Compound	Symmetry	System	observed	Theory	Remark	Volume [Å³ per atom]
Ir2CoAl3	P-3m1	-	-	SevenNet-l3i5 (machine-learned potential)	-	13.1
AgNi$_2$InSb	P3m1	-	-	r2SCAN+rVV10	-	16.8
Zr$_2$SnPtSe$_8$	P3m1	-	-	rVV10	-	25.2
chalcopyrite AgAlTe$_2$	-	-	volume = 29.31 Å³/atom (diffraction)	PBEsol	-	29.9
ScGaO$_3$	R$\bar{3}$c	-	-	MACE-MPA-0+D3(BJ) (machine-learned potential)	-	10.4
2H-WSe$_2$	P6$_3$/mmc	-	volume = 20.26 Å³/atom (diffraction)	PET-OMAD-S+D3(BJ) (machine-learned potential)	-	18.8
BaCaAgAu$_2$	I$\bar{4}$m2	-	-	PET-OMAD-S (machine-learned potential)	-	25.8
Hf$_4$CB$_3$	P4/mmm	-	-	PBEsol	-	13.3
CuGaI$_4$	C2	-	CuGaI4 (I-4): volume = 35.91 Å³/atom (diffraction)	r2SCAN	-	37.9
Zr$_3$TiSe$_2$Te$_6$	P2/m	+2% (001) biaxial strain	-	HSE06+D3(BJ)	-	27.0
TaCu$_3$	P4/mmm	-	-	TM	-	13.3
K$_2$Na$_2$MgZn$_3$P$_4$	Fmm2	-	-	r2SCAN+D4	-	21.3
Ti$_4$AuC$_2$Sb	P$\bar{6}$m2	-	-	PET-OMat-S (machine-learned potential)	-	14.6
D03 Fe$_3$Ga	-	P = 4 GPa	Fe3Ga (Pm-3m) at ambient pressure: volume = 12.67 Å³/atom (diffraction)	LDA	-	10.7
PbS$_2$	Pnnm	-	-	HSE06	-	28.3
SnGe$_3$C$_2$	P3m1	-0.8% (0001) biaxial strain	-	HSE06	-	16.6
HfV$_2$O$_4$	I4$_1$/amd	-	-	HISS	-	10.4
KTaO3	Pm-3m	+0.75% biaxial strain in the (110) plane	unstrained KTaO3 (Pm-3m): volume = 12.69 Å³/atom (298 K, diffraction)	WC	-	12.8
RhIr$_3$	Cmmm	-	-	PBEsol	-	13.9
WC-type ZrTe	-	uniaxial strain ∥ [11$\bar{2}$0]: +1.5%	unstrained ZrTe (P-6m2): volume = 23.63 Å³/atom (diffraction)	HSE06	-	23.9
CaReBr$_5$Cl	P1	-	-	rVV10	not the ground state	30.3
GaAs	-	-	volume = 22.59 Å³/atom (diffraction)	Tersoff (force field)	-	22.6
LaPt$_4$Pd	P$\bar{6}$m2	-	-	r2SCAN	-	18.6
Mg$_3$ZnSe$_4$	P$\bar{4}$3m	-	-	PBEsol	-	25.2